DFT results

crystal & symmetry & system & theory & calculated band gap [eV] & measured \\
\hline
Sc$_{3}$TiSn$_{2}$N$_{2}$ & P3m1, no. 156 & (0001)-plane biaxial strain: +1.6% & DFT-HSE06 & 0.00 & - \\
Sb4S3Se2Te & P3m1 & -0.75% uniaxial strain along [1-100] & r2SCAN+D3(BJ) & 0.50 & - \\
C$_{4}$H$_{12}$Br$_{4}$FeAs & F$\bar{4}$3m, no. 216 & pressure: 1 GPa & evGW0@r2SCAN & 5.59 & - \\
Pb4SnSe3Te2 & I4mm & +2% biaxial strain in the (001) plane, other dimensions held & sX-LDA & 0.63 & - \\
KBiSe$_{2}$ & P4/mbm, no. 127 & constrained to the KAuSe$_{2}$ lattice & LAK & 0.00 & unstrained KBiSe2 (R-3m): band gap 1.09 eV (powder, diffuse reflectance) \\
MgTi3Ru4 & R-3m & +2% biaxial strain in the (0001) plane, other dimensions held & r2SCAN+SOC & 0.00 & - \\
As2S3 & Pnma & - & HSE06+D3(BJ) & 1.82 & As2S3 (monoclinic alpha (orpiment), P21/c): band gap 2.7 eV (optical absorption) \\
In$_{2}$Al$_{5}$As$_{6}$Bi & R3m, no. 160 & - & WC & 0.00 & - \\